With WC, we obtain for Cr3Ge (space group Fm-3m) (remark: doubtful) a total magnetic moment per atom of 0.47 μB/atom.
With TPSS, we obtain for tetragonal strontium tantalum oxide SrTa2O6 (space group P4/mmm, tetragonal) (biaxial ε∥ = +2%, (001) plane) a median optical excitation energy of 5.992 eV, an E_strained − E_unstrained of 14.16 meV per atom and a mean biaxial stress (tension positive) of 8.146 GPa.
With r²SCAN+rVV10, we obtain for tetragonal niobium nitride NbN (space group I41md, tetragonal) a cell volume per atom of 10.8 Å^3/atom. When NbN (Fm-3m) is measured, the volume is 10.57 Å³/atom (diffraction).
Calculations on hexagonal Ti-Mo-Co compound TiMoCo6 (space group P-6m2, hexagonal) (biaxial ε∥ = -3%, (0001) plane) with DFT-r2SCAN yield an εzz (z normal to the (0001) plane) of 1.752 %.
With rMS-RPBEl, we obtain for cubic Sr4Al6O12Te (space group I-43m, cubic) a calculated smallest valence-to-conduction band gap at the same k-point of 3.539 eV.
With SCAN, we obtain for tetragonal lithium aluminum selenide LiAlSe2 (space group I-42d, tetragonal) (uniaxially strained by -1.6% along [100]) a CBM effective mass of 0.39 mₑ.
Calculations on GeSiC (space group I-4m2) with LAK (remark: doubtful: the gap is so narrow that the bands may be crossed or inverted) yield a calculated electronic band gap of 0.14 eV.
Calculations on trigonal yttrium lutetium nitride YLuN2 (space group P-3m1, trigonal) with DFT-r2SCAN (remark: doubtful) yield an extinction coefficient κ (λ = 589 nm) of 0.789.
With r²SCAN+D3(BJ), we obtain for trigonal SiP2O6F2 (space group P-3, trigonal) (biaxial ε∥ = +1.5%, (0001) plane) a cell volume per atom of 11.3 Å^3/atom.
Calculations on rhombohedral Pb5STe4 (space group R-3m, rhombohedral) with DFT-r2SCAN yield a median optical excitation energy of 2.457 eV.
With G0W0+BSE, we obtain for orthorhombic hafnium zirconium oxide Hf3ZrO8 (space group Amm2, orthorhombic) (biaxial ε∥ = +1%, (001) plane) a 589 nm refractive index with excitonic contributions included of 2.213.
Calculations on orthorhombic SrCdH4F8 (space group F222, orthorhombic) with DFT-r2SCAN yield a CBM effective mass of 0.62 mₑ.
Calculations on triclinic C6H8O4 (space group P1, triclinic) with SCAN+rVV10 (remark: doubtful) yield a CBM effective mass of 2.55 mₑ.
With DFT (LDA), we obtain for tetragonal Mg-Zr-Cu-Rh compound MgZrCuRh (space group P-42m, tetragonal) a density of electronic states g(E) within roughly 0.4 eV on either side of the Fermi level of 0.630 states/eV per atom.
With DFT-PBEsol, we obtain for hexagonal Ti-Fe-Ir compound TiFeIr6 (space group P-6m2, hexagonal) (remark: not the ground state) a polycrystalline transverse sound velocity of 2.952 km s⁻¹ and an elastic Debye temperature θD of 408.8 K.
Calculations on orthorhombic AuSbTe2 (space group Amm2, orthorhombic) with PET-MAD-S 1.6 (machine-learned potential) yield a lowest optical phonon frequency at Γ (imaginary shown as negative) of 70.06 cm-1.
With DFT-r2SCAN, we obtain for orthorhombic Bi5As4Se (space group Immm, orthorhombic) a density of electronic states g(E) within roughly 0.2 eV on either side of the Fermi level of 0.390 states/eV per atom.
With MACE-MPA-0 (machine-learned potential), we obtain for monoclinic Y4SeTe5 (space group C2/m, monoclinic) (remark: without LO-TO splitting) a highest optical phonon frequency at Γ of 190 cm-1.
Calculations on cubic iron silicide Fe3Si (space group Fm-3m, cubic) with HSEsol yield a cell volume per atom of 11.4 Å^3/atom. In experiments on it, the volume is 11.34 Å³/atom (diffraction).
Calculations on trigonal W2MoS2Se2Te2 (space group P3m1, trigonal) (biaxial ε∥ = -1.5%, (0001) plane) with r²SCAN+D3(BJ) yield an a-axis length of 3.270 Å, a c-axis length of 20.59 Å, a mass density of 8.197 g/cm3, an average nearest-neighbor distance ⟨dNN⟩ of 2.545 Å, a shortest center-to-vertex distance in the W coordination polyhedron of 2.429 Å and a longest W–X distance (X = first-shell neighbor) of 2.525 Å.
With mTASK, we obtain for NaSrHgBi (space group F-43m) (-1.5% biaxial strain in the (001) plane) a hole effective mass (harmonic mean over directions) of 0.250 mₑ.
With DFT-r2SCAN, we obtain for orthorhombic Ta-Pt-Cu compound Ta3Pt4Cu (space group Pmmm, orthorhombic) a cell volume per atom of 15.6 Å^3/atom.
Calculations on monoclinic benzene (C6H6) with rVV10 yield a lowest optical phonon frequency at Γ (imaginary shown as negative) of 41.05 cm-1.
Calculations on monoclinic palladium bismuth selenide Pd3Bi2Se2 (space group C2/m, monoclinic) (uniaxial strain ∥ [001]: +1.5%, transverse dimensions constant) with DFT-r2SCAN yield a density of electronic states g(E) within roughly 0.4 eV on either side of the Fermi level of 0.309 states/eV per atom, an E_strained − E_unstrained of 1.305 meV per atom and an applied uniaxial stress (σ > 0 for tension) of 1.270 GPa.
With DFT-HSE06, we obtain for orthorhombic zinc cadmium tin oxide Zn2CdSnO4 (space group Imm2, orthorhombic) a calculated smallest valence-to-conduction band gap at the same k-point of 2.032 eV and a hole effective mass (harmonic mean over directions) of 0.397 mₑ.
Calculations on rhombohedral iron aluminum silicide Fe6AlSi (space group R-3m, rhombohedral) with DFT (LDA) (remark: doubtful: the result may owe much to the strain of another method's geometry) yield a density of electronic states g(E) within roughly 0.2 eV on either side of the Fermi level of 0.836 states/eV per atom and a DOS spin polarization near EF of -28.16 %.
Calculations on rhombohedral sodium lithium copper carbide Na2LiCu3C6 (space group R32, rhombohedral) with DFT-r2SCAN yield a photon energy at which the absorption coefficient reaches 10 μm⁻¹ of 2.161 eV, a reflectivity at 589 nm of 22.85 %, a n(589 nm) of 2.775, an extinction coefficient κ (λ = 589 nm) of 0.370, a n(193 nm) of 1.428 and an extinction coefficient κ (λ = 193 nm) of 0.518.
With GW (G₀W₀@PBE), we obtain for monoclinic Sn2S3Se (space group Cm, monoclinic) a calculated electronic band gap of 1.82 eV.
With rev-vdW-DF2, we obtain for rhombohedral magnesium scandium sulfide MgSc2S4 (space group R-3m, rhombohedral) a hole effective mass (harmonic mean over directions) of 2.167 mₑ.
With DFT-PBEsol, we obtain for rhombohedral Pb2Y2ZnW2O12 (space group R-3, rhombohedral) a calculated smallest valence-to-conduction band gap at the same k-point of 2.497 eV.
Calculations on BaHgSn (space group P63/mmc) with DFT-r2SCAN yield a ΔEf of -0.70 eV per atom.
Calculations on hexagonal holmium nickel boride HoNi3B2 (space group P6/mmm, hexagonal) with DFT-PBEsol (remark: not the ground state) yield a mass density of 9.306 g/cm3, an average nearest-neighbor distance ⟨dNN⟩ of 2.223 Å, an a-axis length of 4.907 Å, a c-axis length of 3.103 Å and an average nearest-neighbor distance at the 4-coordinate Ni site of 2.101 Å.